First-principles data

We ran r2SCAN on Sr3Fe2TiO9 (P4/mmm) and found that its volume per atom is 11.5 Å^3/atom.

We ran r2SCAN on CaCdB2O5 (P1, #1) and found that its volume per atom is 11.5 Å^3/atom.

When CaAgPb (P63/mmc, #194) is calculated with r2SCAN, the volume per atom is 25.5 Å^3/atom.

When LuOBr (P4/nmm) is calculated with r2SCAN, the volume per atom is 20.4 Å^3/atom. When LuOBr (P4/nmm) is measured, the volume is 19.73 Å³/atom (293 K, diffraction).

When MnNbO4 (P-1, #2) is calculated with r2SCAN+U, the volume per atom is 11.1 Å^3/atom.

When HgIBr (Pca21, #29) is calculated with r2SCAN+D4, the volume per atom is 36.7 Å^3/atom.

When Bi2CuFeO6 (R3, #146) is calculated with r2SCAN+U, the volume per atom is 12.1 Å^3/atom.

We ran r2SCAN on ZnIrF6 (R-3, #148) and found that its volume per atom is 12.4 Å^3/atom.

When BiOF (I4/m, #87) is calculated with PBE, the volume per atom is 21.0 Å^3/atom. In experiments on BiOF (P4/nmm), the volume is 14.57 Å³/atom (diffraction).

We ran r2SCAN on NaAgPO4 (Pccm, #49) and found that its volume per atom is 15.0 Å^3/atom.

When Tl2MnO4 (C2/m) is calculated with r2SCAN+rVV10, the volume per atom is 16.3 Å^3/atom.

We ran r2SCAN+U on Mn(OH)F (Pmn21, #31) and found that its volume per atom is 10.2 Å^3/atom.

When Li2NiSi3 (P63/mmc, #194) is calculated with r2SCAN, the volume per atom is 13.2 Å^3/atom.

When ScTi2Rh4Sb (I4/mmm, #139) is calculated with r2SCAN, the volume per atom is 15.7 Å^3/atom.

When CsNaS (P213, #198) is calculated with r2SCAN, the volume per atom is 33.9 Å^3/atom. As measured, CsNaS (P4/nmm) has a volume of 30.43 Å³/atom (diffraction).

When Tl2ZnBr4 (P42/mcm, #132) is calculated with r2SCAN, the volume per atom is 32.8 Å^3/atom.

We ran r2SCAN on CsReN2S (Pbcm, #57) and found that its volume per atom is 28.3 Å^3/atom.

When Mn6Pd3Pt7 (Pm-3m, #221) is calculated with r2SCAN, the volume per atom is 14.9 Å^3/atom.

We ran PBE on YFe5 (P6/mmm) and found that its volume per atom is 14.2 Å^3/atom. In experiments on YFe5 (P6/mmm), the volume is 13.90 Å³/atom (diffraction).

We ran PBE on Ba2NiF6 (P-3m1, #164) and found that its volume per atom is 14.9 Å^3/atom.

We ran r2SCAN on RbNi2AsP (P4/nmm, #129) and found that its volume per atom is 20.5 Å^3/atom.

We ran r2SCAN on AgPa(BO3)2 (R-3, #148) and found that its volume per atom is 12.6 Å^3/atom.

We ran r2SCAN+rVV10 on P2O5 (P21) and found that its volume per atom is 13.4 Å^3/atom. Experiment gives P2O5 (Pnma) a volume of 11.50 Å³/atom (233 K, diffraction).

When LiCrS2 (P-3m1, #164) is calculated with r2SCAN+rVV10, the volume per atom is 15.5 Å^3/atom. In the lab, it shows a volume of 15.57 Å³/atom (diffraction).

When Zr2TiGeO8 (I-42m, #121) is calculated with r2SCAN, the volume per atom is 10.4 Å^3/atom.

We ran PBE on LaCoSb2 (P4/nmm) and found that its volume per atom is 24.6 Å^3/atom.

When Gd2O3 (Ia-3) is calculated with r2SCAN, the volume per atom is 15.8 Å^3/atom. In experiments on it, the volume is 15.70 Å³/atom (diffraction).

When BaSrCaWO6 (F-43m, #216) is calculated with r2SCAN, the volume per atom is 14.5 Å^3/atom.

We ran HSEsol on ZrCl2 (Pnma, #62) and found that its volume per atom is 24.0 Å^3/atom. In experiments on ZrCl2 (R3m), the volume is 21.33 Å³/atom (diffraction).

When LiBeP (P63mc, #186) is calculated with r2SCAN, the volume per atom is 12.0 Å^3/atom. In experiments on LiBeP (P4/nmm), the volume is 13.15 Å³/atom (diffraction).

When K2Mg(CO3)2 (Cm, #8) is calculated with PBE0, the volume per atom is 15.9 Å^3/atom.

When SrTiF6 (Fm-3m, #225) is calculated with r2SCAN+U, the volume per atom is 19.7 Å^3/atom.